ZrHfS4 in Pmmn was studied in DFT (PBE), where its theoretical band-gap energy equals 0.76 eV.
Within DFT (PBE), 4H hexagonal silver (started as P63/mmc) is found to have an atomic volume of 17.8 Å³/atom. Measurements on Ag (P63/mmc) find a volume of 18.04 Å³/atom (diffraction).
Within DFT (PBEsol), HfSnO4 in Pmma is found to have an atomic volume of 20.3 Å³/atom.
ScPdSn in F-43m (on the lattice of ThPdSn) was studied in DFT (PBEsol), where its N(E) within ~0.2 eV of EF equals 1.047 states/eV per atom and its average Fermi velocity equals 3.096 10⁵ m/s.
Within PET-OMAD-S (machine-learned potential), YScInN3 in P3m1 (-1.5% biaxial strain in the (0001) plane) is found to have a strain energy of 7.250 meV per atom and a ⟨σ∥⟩ (tension positive) of -6.214 GPa.
Within SevenNet-l3i5 (machine-learned potential), CoAu2InSb in P3m1 is found to have a c11 of 73.60 GPa, a c12 of 128.2 GPa, a c13 of 58.64 GPa, a c33 of 53.17 GPa and a c44 of 7.06 GPa.
delafossite cuprous aluminate in R-3m was studied in GW (G₀W₀@PBE), where its theoretical minimum vertical band gap equals 3.522 eV.
In4Ga4SSe7 in Pm (+1.2% uniaxial strain along [010]) was studied in r²SCAN+D3(BJ), where its longest In–neighbour distance in the first coordination sphere equals 2.617 Å and its average strain perpendicular to the loading direction equals -0.293 %.
Cu2ClI in P3m1 was studied in GFN1-xTB (tight binding), where its electron band mass equals 0.29 m_0.
titanium orthosilicate in Cmmm (+1% uniaxial strain along [001]) was studied in MACE-MPA-0 (machine-learned potential), where its atomic volume equals 9.3 Å³/atom.
Within GLLB-SC, SiO2 in P6222 (+1.5% uniaxial strain along [1-100], other dimensions held) (remark: doubtful) is found to have a mh* (harmonic average over directions) of 2.984 m_0.
GeSiCSn in Pmm2 was studied in DFT-LDA, where its N(E) within ~0.2 eV of EF equals 0.296 states/eV per atom and its average Fermi velocity equals 8.024 10⁵ m/s.
Within PET-OMat-S (machine-learned potential), TaSi3C2Ge2 in P3m1 (remark: doubtful: it includes the strain energy of another functional's geometry) is found to have an E_f of 0.19 eV per atom.
magnesium plumbide in Fm-3m (at 3 GPa) was studied in EAM (force field), where its atomic volume equals 28.2 Å³/atom. Experimentally, Mg2Pb (Fm-3m) at ambient pressure has a volume of 26.38 Å³/atom (293 K, diffraction).
Within DFT (PBE), C15 ZrW2 (+2.25% biaxial strain in the (001) plane, other dimensions held) is found to have a N(E) within ~0.2 eV of EF of 0.480 states/eV per atom, a strain energy of 25.93 meV per atom and a ⟨σ∥⟩ (tension positive) of 9.692 GPa.
Within PET-OMat-S (machine-learned potential), NdIrGe3 in I4mm is found to have an E_f of -0.65 eV per atom.
TaTi3Si2Ge2 in Pmmm was studied in LDA (VWN), where its N(E) within ~0.2 eV of EF equals 0.625 states/eV per atom.
Within DFT (PBE), Nb4AsP3 in C2 is found to have an atomic volume of 16.4 Å³/atom.
WMoP3Bi in Cm was studied in DFT-LDA, where its N(E) within ~0.2 eV of EF equals 0.206 states/eV per atom.
Within DFT (PBEsol), MgZnO2 in P3m1 (+3% biaxial strain in the (0001) plane, other dimensions held) is found to have a theoretical band-gap energy of 1.57 eV. As measured, MgZnO2 (alloy, P63mc) has a band gap of 4.5 eV (film).
Within HSE06@PBE, HfGeSi2O8 in Imm2 (at 5 GPa) is found to have a theoretical band-gap energy of 4.76 eV.
Within HSEsol, ScAlN2 in P-3m1 is found to have a theoretical band-gap energy of 1.26 eV.
Within DFT-LDA, lead orthosilicate in I4/mmm is found to have a mh* (harmonic average over directions) of 0.795 m_0.
Within PBE+D3, A7 antimony is found to have a frequency of the lowest Γ-point optical mode (negative values denote imaginary frequencies) of 101.7 1/cm.
Within HSEsol, CrTi4NbN6 in P-3m1 is found to have a net magnetization of 0.16 Bohr magnetons per atom.
A 2D slab of indium monoselenide was studied in PET-MAD-S 1.6 (machine-learned potential) (remark: without LO-TO splitting), where its top zone-centre optical mode equals 230 1/cm.
Within DFT (r2SCAN), YAl3Sb4 in Pmm2 is found to have a mass density of 4.459 g/cm3, a mean nearest-neighbor separation of 2.724 Å, a unit-cell edge length a of 4.631 Å, a length of lattice vector b of 6.087 Å, a cell parameter along the c axis of 8.679 Å and a ⟨dNN⟩ (Y site, 5-fold coordination) of 2.996 Å.
Within DFT (PBEsol), a 2D slab of InSbTe3 (-1% biaxial strain in its plane) is found to have a mean nearest-neighbor separation of 2.951 Å, a thickness t measured between outermost atomic centres of 7.143 Å, a shortest Sb–neighbor distance in the first coordination shell of 2.969 Å and a longest Sb–neighbour distance in the first coordination sphere of 3.125 Å.
Within DFT-LDA, mercury titanate in Imma is found to have a theoretical band-gap energy of 1.34 eV.
Within MACE-MPA-0 (machine-learned potential), ZrSiGe in F222 is found to have an E_f of -0.52 eV per atom.
Within DFT (PBEsol), Ta4Co7Ge6 in Im-3m is found to have a N(E) within ~0.4 eV of EF of 0.790 states/eV per atom, a spin polarization around the Fermi energy of 18.73 % and a highest spin magnetic moment among all atomic sites of 0.588 μB.
Within GLLB-SC, a 2D slab of tin monosulfide (remark: doubtful) is found to have an electron band mass of 0.17 m_0.